Formula & Symmetry & System & Functional & Remark & Result & observed \\
\hline
Sn2Te3Se & R-3m & - & PBEsol & - & average volume per atom 30 Å³/atom & - \\
As5 Ga6 Sb1 & Cm, monoclinic & - & PBEsol & - & average volume per atom 24 Å³/atom & - \\
Mn2OSe & R-3m & at 15 GPa & PBEsol & - & a 3.184 Å; cell length c 16.10 Å; crystal density 7.217 g/cc; mean nearest-neighbour (NN) spacing 2.199 Å; shortest center-to-vertex distance in the O coordination polyhedron 2.107 Å; longest O bond length in the first coordination shell 2.107 Å & - \\
B1 Ni1 P2 W2 & C2/m, monoclinic & - & PBE & - & average volume per atom 13 Å³/atom & - \\
wurtzite ZnTe & P63mc & - & HSE06@PBE & - & calculated smallest direct gap 1.935 eV & ZnTe (P63mc): band gap 2.3 eV (nanostructure, micro-photoluminescence of single nanowires at room temperature) \\
Si1 Sn1 & Imm2, orthorhombic & +1.2% biaxial strain in the (001) plane & PBE & - & E_strain 2.326 meV per atom; average in-plane stress (tensile positive) 1.110 GPa & - \\
Ge2 Pb1 Si1 & R3m, rhombohedral & - & PBEsol & - & near-Fermi-level density of states (DOS, window half-width ≈ 0.2 eV) 0.152 states/eV per atom; Fermi velocity averaged over the Fermi surface 6.016 10⁵ m/s & - \\
Co1 La2 O6 Sn1 & P4/mmm, tetragonal & - & PBEsol & doubtful & near-Fermi-level density of states (DOS, window half-width ≈ 0.2 eV) 0.163 states/eV per atom; spin polarisation near the Fermi level -13.95 %; maximum local spin moment 0.563 μ_B & - \\
BiBr3 & P6322 & -3% biaxial strain in the (0001) plane & GLLB-SC & - & orientationally averaged effective hole mass (harmonic average) 1.546 mₑ & - \\
Al1 Hf1 & P-6m2, hexagonal & - & r2SCAN & without LO-TO splitting & top zone-centre optical mode 305 cm⁻¹ & - \\
O4 Sb1 Ta1 & Cmmm, orthorhombic & - & PBEsol & - & lowest optical phonon frequency at Γ (imaginary shown as negative) -178.7 cm⁻¹ & - \\
S1 Se1 W1 & - & nanosheet, on the lattice of PtSSe & PBE & - & calculated VBM–CBM gap 0.0 eV & - \\
scandium orthoaluminate & R3c, rhombohedral & - & revPBE & - & calculated VBM–CBM gap 4.8 eV & - \\
Ge1 Hf2 Se2 Si1 & P-4m2, tetragonal & - & PBEsol & - & average volume per atom 18 Å³/atom & - \\
lithium bismuthate & R-3c, rhombohedral & - & LDA & doubtful: it includes the strain energy of another functional's geometry & formation energy per atom -1.4 eV/atom & - \\
rock-salt lithium chloride & Fm-3m, cubic & -1% uniaxial strain along [111] & GW (G0W0 from LDA) & - & calculated VBM–CBM gap 8.9 eV & unstrained LiCl (rock salt, Fm-3m): band gap 9.4 eV (mostly low-temperature values) \\